{"formula": "CsKNa2", "sg": "P4/mmm", "xc": "WC", "remark": "doubtful: it includes the strain energy of another functional's geometry", "ΔH_mix relative to CsK₃ (P4/mmm) and CsNa₃ (P4/mmm) [meV/atom]": -1.745}
{"formula": "simple cubic Ge", "sg": "Pm3̄m, No. 221", "case": "(001) surface, 8.1 Å film", "measured": "Ge (Fd-3m): work function = 4.77 eV ((001) face)", "xc": "r²SCAN", "work function φ [eV]": 4.53}
{"formula": "rhombohedral Ga₂NP", "sg": "R3m, No. 160", "case": "O_N, 1 in 7", "xc": "PBEsol", "remark": "doubtful: the cells may differ in a second way, such as a distortion that only some of them made, so their differences needn't come from the stated change", "mean dopant–neighbour distance over the 4 closest atoms [Å]": 2.307}
{"formula": "delafossite AgAlO2", "sg": "R-3m", "case": "Sc substituting for Al, 1 in 7", "xc": "PBEsol", "remark": "doubtful: it includes the strain energy of another functional's geometry", "substitutional energy [eV]": -1.01}
{"formula": "trigonal NbS₃TeW", "sg": "P3m1, No. 156", "case": "As_S (site 3 of 3), 8.33% As", "xc": "LDA", "remark": "doubtful", "DOS within ~0.4 eV of EF [states/eV per atom]": 0.589}
{"formula": "tetragonal CdHg₂Mg₂S₅", "sg": "I4̄m2, No. 119", "xc": "PBE+D3", "single-crystal elastic constant C13 [GPa]": 54.14, "single-crystal elastic constant C33 [GPa]": 64.67, "single-crystal elastic constant C44 [GPa]": 21.49, "Voigt-Reuss-Hill Poisson ratio ν_VRH": 0.389, "longitudinal acoustic velocity (polycrystalline average) [km/s]": 4.005, "transverse sound velocity vt of the polycrystalline aggregate [km/s]": 1.710}
{"formula": "monoclinic GeO₈Si₂Sn", "sg": "C2, No. 5", "xc": "LDA", "formation enthalpy [eV/atom]": -2.31}
{"formula": "rock-salt GdS", "xc": "r²SCAN", "remark": "not the ground state", "DOS within ~0.4 eV of EF [states/eV per atom]": 0.561, "spin polarization near the Fermi level [%]": -19.08, "largest on-site spin moment [Bohr magnetons]": 6.982}
{"formula": "orthorhombic Al₂NbO₈Ta", "sg": "Pnc2, No. 30", "case": "Hf_Ta, 1 in 4", "xc": "PBE", "remark": "doubtful", "net spin magnetization integrated over the cell [Bohr magnetons]": 0.246, "largest on-site spin moment [Bohr magnetons]": 0.040}
{"formula": "trigonal Pt₂SSe₂Te", "sg": "P3m1, No. 156", "case": "atomically thin sheet, 2 layers", "xc": "PBE+D3(BJ)", "mean NN distance [Å]": 2.530, "thickness d from the bottommost to the topmost atom [Å]": 17.31, "mean interlayer spacing ⟨d⟩ [Å]": 9.701}
{"formula": "monoclinic AlInMg₂", "sg": "P2/m, No. 10", "case": "Al_Mg× (next to 4 Al, 2 In and 6 Mg), 32-atom cell", "xc": "r²SCAN", "DOS within ~0.4 eV of EF [states/eV per atom]": 0.371}
{"formula": "CrB-type CaSi", "sg": "Cmcm, No. 63", "case": "(001) surface, 7.7 Å film", "xc": "RPBE", "work function φ [eV]": 3.36}
{"formula": "hexagonal BiNa₆Sb", "sg": "P6̄m2, No. 187", "xc": "MACE-MPA-0 (machine-learned potential)", "average volume per atom [Å^3/atom]": 30.4}
{"formula": "rhombohedral Al₄InO₁₂Y₃", "sg": "R3, No. 146", "xc": "PBEsol", "CBM effective mass [mₑ]": 0.43}
{"formula": "trigonal Al₃AsP₂", "sg": "P3m1, No. 156", "case": "Ti_Al (next to 4 P), 1 in 12", "xc": "PBE", "remark": "doubtful: it includes the strain energy of another functional's geometry", "substitutional energy [eV]": 0.89}
{"formula": "GaS", "case": "v_Ga× in a sheet, 36-atom cell, Ga-rich", "xc": "PBE", "energy of formation [eV]": 3.46}